First-principles data

ordered Hf0.75Zr0.25O2 [Pmm2, #25], biaxial ε∥ = -1.2%, (100) plane by MACE-MPA-0 (machine-learned potential) → energy relative to the unstrained cell 2.544 meV/atom, mean in-plane stress, positive in tension -3.038 GPa
Al4NP3 [R3m] by DFT (PBE) → hole mass (harmonic mean over directions) 0.359 m_e, shear modulus (Hill average) 43.65 GPa, Young's modulus (Hill average) 113.2 GPa, elastic constant C11 144.9 GPa, elastic constant C12 68.70 GPa
Zn2ScAl3O8 [R-3m], +1.6% biaxial strain in the (0001) plane, other dimensions held by CHGNet 0.3.0 (machine-learned potential) → energy relative to the unstrained cell 5.372 meV/atom, mean in-plane stress, positive in tension 5.151 GPa
Ni2AuSn [P4/mmm], +1.2% biaxial strain in the (001) plane by DFT (PBE) → density of states within about 0.2 eV of the Fermi level 0.581 states/eV per atom, mean Fermi velocity 3.814 10⁵ m/s, energy relative to the unstrained cell 1.164 meV/atom, mean in-plane stress, positive in tension 0.947 GPa
2H-SiC, biaxial ε∥ = +2.4%, (10-10) plane by GFN1-xTB (tight binding) → hole mass (harmonic mean over directions) 1.012 m_e, energy relative to the unstrained cell 18.01 meV/atom, mean in-plane stress, positive in tension 10.30 GPa [measured: unstrained SiC (4H, P63mc): hole mass 1 m_e (density-of-states)]
KLiNb2O6 [R3m, #160], R3m ordered phase, 40% dissimilar pairs by DFT (PBE) → volume 17.1 Å³/atom
NaLiAl2O4 [Pc], -1% biaxial strain in the (100) plane by DFT (PBE) → hole mass (harmonic mean over directions) 3.064 m_e, energy relative to the unstrained cell 1.143 meV/atom, mean in-plane stress, positive in tension -1.452 GPa
NaCl-type NaH, under uniaxial strain of -1.2% in the [001] direction by PBE+D3(BJ) → static dielectric constant 8.6
SnPbSSe [R3m, #160] by vdW-DF-cx → lowest optical phonon at the zone centre (negative if imaginary) 55.96 cm⁻¹
PbTiO3 [Amm2, #38] by DFT (PBEsol) → lowest optical phonon at the zone centre (negative if imaginary) 54.15 cm⁻¹, mean electronic relative permittivity 7.540, long-wavelength refractive index (mean over directions) 2.746 [measured: PbTiO3 (P4mm): electronic permittivity 7 (300 K), refractive index 2.6977 (at 589 nm)]
NaCl-type SrSe by DFT-LDA → bulk modulus 50 GPa [measured: bulk modulus 45 GPa]
Cd3WS6 [Fm-3m, #225] by WC → theoretical band gap 0.00 eV
In2CrO6 [P-31m, #162] by PBEsol0 → theoretical smallest direct gap 2.374 eV
InGaSb2 [P3m1], -1% biaxial strain in the (0001) plane by DFT (PBEsol) → strain normal to the (0001) plane 0.502 %
Ge3Se2S4 [P-1, #2] by GLLB-SC (remark: doubtful) → hole mass (harmonic mean over directions) 0.735 m_e
Na2CuNbO4 [P-6m2, #187] by MACE-MPA-0 (machine-learned potential) → volume 13.8 Å³/atom
LiHTe [Pmc2_1, #26] by DFT (PBE) (remark: without LO-TO splitting) → highest zone-center phonon 2057 cm-1
ordered Ge0.5Si0.5O2 [Cmmm, #65], +1% equibiaxial strain in (100), other strain components zero by PET-OMAD-S (machine-learned potential) → energy relative to the unstrained cell 3.749 meV/atom, mean in-plane stress, positive in tension 6.713 GPa
TiGeO4 [Pmn2_1, #31], using the SnGeO4 cell parameters by DFT (PBE) → theoretical smallest direct gap 1.398 eV
Cu3Ag3Sn2 [Pmm2, #25], biaxial ε∥ = -1%, (001) plane by DFT (PBEsol) → longest distance from Ag to its first shell of neighbours 3.054 Å, strain normal to the (001) plane 1.402 %
ReMoSSe3 [P3m1, #156] by DFT (PBE) (remark: doubtful) → largest spin moment on one atom 0.398 μB
CdI2-type HfSe2, biaxial ε∥ = +0.8%, (0001) plane by PET-OMAD-S+D3(BJ) (machine-learned potential) → lowest optical phonon at the zone centre (negative if imaginary) 103.8 cm⁻¹
MnP-type NiSi, under uniaxial strain of -1% in the [010] direction by DFT (PBE) → lattice constant a 5.218 Å, lattice constant b 3.308 Å, lattice constant c 5.655 Å, density 5.905 g/cm³, mean distance to the nearest neighbour 2.289 Å, shortest distance from Ni to its first shell of neighbours 2.289 Å [measured: NiSi (orthorhombic Pnma): a = 5.186, b = 3.331 Å (Pnma setting, powder XRD, on the paper's own axes); unstrained NiSi (orthorhombic, Pnma): density 5.92 g/cm³ (theoretical density)]
SnSi5C6 [P3m1, #156] by PET-OMat-S (machine-learned potential) → lowest optical phonon at the zone centre (negative if imaginary) 88.96 cm⁻¹